DFT results

r2SCAN-L predicts that tetragonal Al3N2As (space group I-4m2) has an atomic volume of 14 Å³ per atom.

GGA-PBEsol gives cubic CaSnF6 (space group Fm-3m) an atomic volume of 19 Å³ per atom.

MACE-MPA-0 (machine-learned potential) predicts that tetragonal ZnHg4Se2Te3 (space group I-4m2) has an atomic volume of 33 Å³ per atom.

HSE predicts that rhombohedral KYbO2 (space group R-3m) has an atomic volume of 15 Å³ per atom.

SG4 predicts that tetragonal Y3Pd2Cd (space group P4/mmm) has an atomic volume of 22 Å³ per atom.

MACE-MPA-0 (machine-learned potential) gives tetragonal Pt3Ni3GeSi2 (space group I-4m2) (pressure: 8 GPa) an atomic volume of 14 Å³ per atom.

r²SCAN gives LiYTi2O6 (space group R3) an atomic volume of 11 Å³ per atom.

HSE06+D3 predicts that orthorhombic carbon tetrafluoride (space group Cmc21) has an atomic volume of 14 Å³ per atom. In the lab, CF4 (C2/c) shows a volume of 13.28 Å³/atom (diffraction).

MACE-MPA-0 (machine-learned potential) predicts that rhombohedral PtAu (space group R-3m) has an atomic volume of 17 Å³ per atom.

GGA-PBEsol predicts that trigonal RaTiSeO6 (space group P312) (pressure: 6 GPa) has an atomic volume of 14 Å³ per atom.

PBE+U gives cubic Gd3Co6Ga2 (space group Im-3m) an atomic volume of 16 Å³ per atom.

GGA-PBEsol gives tetragonal Sn3FeNi12 (space group P4/mmm) an atomic volume of 12 Å³ per atom.

GGA-PBEsol predicts that tetragonal NbMoAl6 (space group P4/mmm) has an atomic volume of 15 Å³ per atom.

GGA-PBEsol predicts that tetragonal TaNbCo3Al3 (space group P4mm) (+1% (001) biaxial strain) has an atomic volume of 14 Å³ per atom.

r²SCAN predicts that orthorhombic Ti3SiB (space group Cmcm) has an atomic volume of 14 Å³ per atom.

GFN1-xTB (tight binding) predicts that trigonal InAlPAs (space group P3m1) (-1.5% uniaxial strain parallel to [1-100]) has an atomic volume of 23 Å³ per atom.